At the rVV10 level, monoclinic C<sub>14</sub>H<sub>18</sub>Au<sub>2</sub>Cl<sub>4</sub>N<sub>2</sub> (No. 12) shows an atomic volume of 11.1 Å³/atom. Measurements on it find a volume of 11.88 Å³/atom (298 K, diffraction).

According to r2SCAN+D3(BJ), Sr4Se3 (R-3m) has a N(E) within ~0.2 eV of E<sub>F</sub> of 0.196 states/eV per atom.

According to LDA, C4H5N3O5 (P-1) has an effective mass of electrons of 4.94 m₀.

At the r²SCAN level, monoclinic Ca<sub>2</sub>RuBiO<sub>6</sub> (No. 12) shows a D<sub>calc</sub> of 5.963 g/cm^3, a mean nearest-neighbor separation of 2.074 Å, a lattice parameter a of 9.748 Å, a unit-cell edge length b of 5.761 Å, a c lattice constant of 5.754 Å and a conventional-cell β of 123.1 °.

According to PBEsol, tetragonal Rb<sub>2</sub>CrCl<sub>2</sub>Br<sub>2</sub> (No. 139) (in the ferromagnetic phase) has a formation energy per atom of -1.51 eV per atom.

According to MS-PBEl, NbZrCoSi2 (C2/m) (remark: doubtful: it includes the strain energy of another functional's geometry) has a formation energy per atom of -0.75 eV per atom.

At the PET-OMat-S (machine-learned potential) level, tetragonal Ti<sub>2</sub>Nb<sub>2</sub>AgCu<sub>5</sub> (No. 99) shows a c<sub>11</sub> of 143.4 GPa, a c<sub>12</sub> of 151.9 GPa, a c<sub>13</sub> of 100.1 GPa, a c<sub>33</sub> of 211.2 GPa and a c<sub>44</sub> of 40.21 GPa.

According to r²SCAN, orthorhombic Ta<sub>2</sub>W<sub>3</sub>N<sub>5</sub> (No. 38) (at 10 gigapascals) has a lattice parameter a of 2.868 Å, a unit-cell edge length b of 2.864 Å, a c lattice constant of 24.87 Å, a D<sub>calc</sub> of 15.99 g/cm^3, a mean nearest-neighbor separation of 2.183 Å and a smallest first-neighbour distance of tungsten of 2.169 Å.

At the PET-OMat-S (machine-learned potential) level, rhombohedral ordered MoSn<sub>0.5</sub>Si<sub>0.5</sub> (No. 160) shows a c<sub>44</sub> of 87.94 GPa, a Poisson's ratio from the Hill-averaged bulk and shear moduli of 0.341, a polycrystalline longitudinal elastic wave velocity v<sub>l</sub> of 5.356 km s⁻¹, a transverse sound velocity v<sub>t</sub> of the polycrystalline aggregate of 2.629 km s⁻¹ and a Debye temperature from elastic wave velocities of 342.4 K.

At the r2SCAN+SOC level, Ti<sub>2</sub>CSn MAX phase shows a N(E) within ~0.2 eV of E<sub>F</sub> of 0.443 states/eV per atom.

According to r2SCAN+D3(BJ), HfSn4S8Se2 (C2/m) has a D<sub>calc</sub> of 4.995 g/cm^3, a mean nearest-neighbor separation of 2.574 Å, a lattice parameter a of 22.92 Å, a unit-cell edge length b of 3.675 Å, a c lattice constant of 8.701 Å and a conventional-cell β of 104.3 °.

At the MACE-MPA-0 (machine-learned potential) level, hexagonal Nb<sub>4</sub>B<sub>2</sub>PtSe (No. 187) shows a lowest zone-center optical phonon frequency (negative if imaginary) of 53.76 cm^-1.

At the HSE06 level, orthorhombic ordered In<sub>0.4</sub>Ga<sub>0.6</sub>As (No. 44) shows a lattice parameter a of 4.128 Å, a unit-cell edge length b of 20.73 Å, a c lattice constant of 5.841 Å, a D<sub>calc</sub> of 5.406 g/cm^3 and a mean nearest-neighbor separation of 2.490 Å.

At the optB86b-vdW level, TlCoF3 (P4/mmm) shows a theoretical VBM–CBM gap of 0.00 eV.

At the PBEsol level, Ti2Sn (P63/mmc) (remark: doubtful: the average over energy may be far from the value at the Fermi level itself, and can even change the other way) shows a N(E) within ~0.2 eV of E<sub>F</sub> of 0.604 states/eV per atom.

At the SevenNet-l3i5 (machine-learned potential) level, hexagonal CaGaIn (No. 194) shows an incompressibility of 39 GPa.

At the HSE06 level, chalcopyrite AgAlSe2 (I-42d) (-1.6% uniaxial strain along [110]) shows a theoretical smallest direct gap of 2.365 eV, a median photon energy of the optical transitions of 6.635 eV, an E(ε) − E(0) of 1.162 meV per atom and a uniaxial stress (+ tensile, − compressive) of -0.906 GPa. In the lab, unstrained AgAlSe2 (I-42d) shows a band gap of 2.55 eV.

According to HSE06, tetragonal UAuSb<sub>2</sub> (No. 129) (+3% (001) biaxial strain, out-of-plane dimension fixed) has a N(E) within ~0.4 eV of E<sub>F</sub> of 0.491 states/eV per atom.

According to PBEsol, BaRhO6I (P312) has an incompressibility of 96 GPa.

At the SCAN level, Mg4PtPd2Ag (R-3m) (remark: doubtful: it includes the strain energy of another functional's geometry) shows a formation energy per atom of -0.72 eV per atom.

According to TM, trigonal Mg<sub>2</sub>PbCl<sub>6</sub> (No. 162) (+1.5% biaxial strain parallel to (0001)) has a theoretical VBM–CBM gap of 4.34 eV.

At the HSE06 level, BaSrRhH5 (Imm2) (+2.4% uniaxial strain along [100]) (remark: doubtful) shows a directionally averaged hole effective mass (harmonic mean) of 1.552 m₀.

At the HSE06 level, 21H-silicon carbide shows a lattice parameter a of 3.074 Å, a c lattice constant of 52.77 Å, a D<sub>calc</sub> of 3.238 g/cm^3, a mean nearest-neighbor separation of 1.882 Å, a smallest first-neighbour distance of carbon of 1.881 Å and a largest C–ligand distance in the first coordination shell of 1.890 Å. In the lab, it shows a = 3.073, c = 47.75 Å (α, 19-layer). In the lab, SiC (phase not stated) shows a density of 3160 kg/m³ (293 K, high purity).

According to PBEsol, orthorhombic Sc<sub>3</sub>FeO<sub>6</sub> (No. 36) (remark: not the ground state; doubtful: two programs disagree under PBEsol) has a directionally averaged hole effective mass (harmonic mean) of 3.572 m₀.

According to HSE06, MgZnHg2Te4 (I-42m) (+2% biaxial strain in the (001) plane) has a lattice parameter a of 6.580 Å, a c lattice constant of 12.45 Å, a D<sub>calc</sub> of 6.168 g/cm^3, a mean nearest-neighbor separation of 2.743 Å, a smallest first-neighbour distance of zinc of 2.685 Å and a largest Zn–ligand distance in the first coordination shell of 2.685 Å.

According to PBEsol, InGaAl6Sb8 (Cm) has an effective mass of electrons of 0.09 m₀.

At the r2SCAN+rVV10 level, C10H14O4Pt (P-1) (+0.5% biaxial strain in the (001) plane) shows a theoretical VBM–CBM gap of 2.58 eV.

At the PET-OMat-S (machine-learned potential) level, monoclinic CsAsH<sub>4</sub> (No. 5) (remark: doubtful: it relaxed to a cell whose proportions differ from the given one's by over 8%) shows a formation energy per atom of 0.01 eV per atom.

At the PBEsol level, tetragonal Ba<sub>2</sub>Ga<sub>3</sub>Al<sub>4</sub>Ge (No. 115) shows an atomic volume of 22.1 Å³/atom.

According to TASK, In3AuAl2Sb6 (Pmm2) (on the lattice of In3GaAl2Sb6) has a N(E) within ~0.4 eV of E<sub>F</sub> of 0.329 states/eV per atom.

At the PBEsol level, tetragonal BaLa<sub>4</sub>Y<sub>4</sub> (No. 139) shows a N(E) within ~0.2 eV of E<sub>F</sub> of 1.516 states/eV per atom, a G<sub>VRH</sub> of 19.64 GPa, an aggregate Young's modulus Y (VRH) of 48.37 GPa, a c<sub>11</sub> of 61.06 GPa, a c<sub>12</sub> of 4.33 GPa and a c<sub>13</sub> of 22.81 GPa.

According to HSE06, monoclinic Ge<sub>7</sub>Se<sub>6</sub>Te (No. 12) (remark: doubtful: the gap is so narrow that the bands may be inverted) has an effective mass of electrons of 0.11 m₀.